{"compound": "KCu4S4", "space_group": "P-3m1", "system": "neutral Cu vacancy", "method": "r2SCAN", "change in total supercell magnetisation on introducing a vacancy [μ_B]": 0.00}
{"compound": "PmTiSbO6", "space_group": "P312", "system": "(11-20) surface", "method": "r2SCAN", "specific surface energy [J m⁻²]": 1.3}
{"compound": "MgAg26F27", "space_group": "Fm-3m, no. 225", "system": "(100) facet", "method": "r2SCAN", "work function Φ [eV]": 4.7}
{"compound": "Y5Ge6", "space_group": "Cmmm", "system": "(131) surface", "method": "r2SCAN", "work function Φ [eV]": 3.8}
{"compound": "RbSrCO3F", "space_group": "P-6m2, no. 187", "method": "r2SCAN", "enthalpy of formation [eV per atom]": -2.6}
{"compound": "NbNaO2", "space_group": "P63/mmc, no. 194", "system": "NM calculation", "method": "r2SCAN+rVV10", "calculated Eg (direct) [eV]": 1.85}
{"compound": "GaZnAgTe3", "space_group": "Cm, no. 8", "system": "native Te interstitial", "method": "the study of a defect in DD-RSH-CAM (with r2SCAN+rVV10's lattice and size correction)", "donor level below the CBM (DD-RSH-CAM) [eV]": 1.25, "min(ET − EV, EC − ET) for the deepest defect level in DD-RSH-CAM [eV]": 0.04}
{"compound": "NiScSi", "space_group": "Pnma, no. 62", "system": "(201) facet, NM calculation", "method": "r2SCAN", "work function Φ [eV]": 3.8}
{"compound": "AgCu2Y2", "space_group": "Cmmm, no. 65", "system": "(111) facet", "method": "r2SCAN", "specific surface energy [J m⁻²]": 1.2}
{"compound": "Zr15AuPb16O48", "space_group": "P1, no. 1", "method": "r2SCAN", "shear modulus of elasticity [GPa]": 53, "Young's modulus E [GPa]": 133}
{"compound": "Os4Sr7O19", "space_group": "C2/m, no. 12", "method": "r2SCAN", "mass density [g/cm³]": 7.13, "energy relative to competing phases [meV per atom]": -6, "cohesive energy [eV per atom]": 5.49, "electronic DOS g(EF) [per eV per atom]": 0.28}
{"compound": "SrLa3MgAlO8", "space_group": "Amm2", "method": "HSE06", "calculated VBM–CBM gap [eV]": 4.2}
{"compound": "GeNb16V15O80", "space_group": "Cm, no. 8", "method": "r2SCAN", "mass density [g/cm³]": 3.24, "energy relative to competing phases [meV per atom]": 15, "cohesive energy [eV per atom]": 6.28, "electronic DOS g(EF) [per eV per atom]": 0.15}
{"compound": "Al2SiSe", "space_group": "I-42d", "system": "neutral Al vacancy", "method": "r2SCAN", "change in total supercell magnetisation on introducing a vacancy [μ_B]": 0.00}
{"compound": "BeMgTe2", "space_group": "I-42d, no. 122", "system": "Cd interstitial", "method": "r2SCAN+rVV10, against HSE06's band edges", "donor ionisation energy (EC − ED) [eV]": 1.16, "depth ΔE of the deepest defect level from the closer of Ec and Ev [eV]": 1.18}
{"compound": "Ni4La2GeSb3", "space_group": "P-4m2, no. 115", "method": "r2SCAN", "total magnetic moment per atom [μ_B/atom]": 0.0}
{"compound": "InZnAsTe", "space_group": "Pmn21, no. 31", "system": "(010) facet", "method": "r2SCAN+rVV10", "specific surface energy [J m⁻²]": 0.4}
{"compound": "IrNa4O4", "space_group": "I4/m, no. 87", "method": "r2SCAN", "volume [Å³ per atom]": 13}
{"compound": "In2AlN3", "space_group": "Imm2", "method": "HSE06", "calculated VBM–CBM gap [eV]": 1.6}
{"compound": "Ti6Li2O13", "space_group": "C2/m, no. 12", "expt.": "band gap = 3.52 eV (powder)", "method": "HSE06", "calculated Eg (direct) [eV]": 4.63}
{"compound": "Nb8CaO14", "space_group": "Pbam, no. 55", "system": "neutral O vacancy", "method": "r2SCAN", "change in total supercell magnetisation on introducing a vacancy [μ_B]": 0.63}
{"compound": "In2Li2SiS6", "space_group": "Cc, no. 9", "expt.": "band gap = 3.61 eV", "method": "HSE06", "calculated VBM–CBM gap [eV]": 3.2}
{"compound": "CuRh2Zr", "space_group": "P4/mmm, no. 123", "method": "r2SCAN+rVV10", "plasma frequency ωp along a [eV]": 4.62, "Drude plasma frequency for E ∥ b [eV]": 4.62, "ħω_p,c [eV]": 3.75, "free-carrier plasma frequency along the direction where it is highest [eV]": 4.62}
{"compound": "HfZn8Ge7Te8O48", "space_group": "P312, no. 149", "method": "r2SCANh", "bandgap calculated with spin–orbit coupling (SOC) [eV]": 3.76, "mass density [g/cm³]": 6.39, "energy relative to competing phases [meV per atom]": 33}
{"compound": "MnZnCl4", "space_group": "R-3m, no. 166", "method": "r2SCAN+U+rVV10", "enthalpy of formation [eV per atom]": -1.5}
{"compound": "Mn2O5P", "space_group": "C2/c, no. 15", "method": "r2SCAN+U", "total magnetic moment per atom [μ_B/atom]": 0.0}
{"compound": "MgB9N", "space_group": "R-3m", "system": "P on N's site", "method": "the study of a defect (r2SCAN, along one configuration coordinate)", "FWHM of the defect emission band at 300 K [eV]": 0.45, "Huang-Rhys factor of the defect": 8.7}
{"compound": "Th4Pd15Zn", "space_group": "P4/mmm", "method": "BEEF-vdW", "enthalpy of formation [eV per atom]": -0.8}
{"compound": "Sn2CuY3", "space_group": "Pnma, no. 62", "system": "(013) facet", "method": "r2SCAN+rVV10", "specific surface energy [J m⁻²]": 1.2}
{"compound": "alpha-WB", "space_group": "I41/amd", "expt.": "density = 16 g/cm³ (tetragonal, X-ray density)", "method": "PBEsol", "mass density [g/cm³]": 15.76, "energy relative to competing phases [meV per atom]": -81, "electronic DOS g(EF) [per eV per atom]": 0.30}
{"compound": "Ni2Co2MgY", "space_group": "Imm2, no. 44", "method": "r2SCAN+rVV10", "surface energy for the energetically favored orientation and termination [J m⁻²]": 1.38}
{"compound": "Ti16Sn3WO40", "space_group": "P1", "method": "HSE06", "calculated VBM–CBM gap [eV]": 0.0}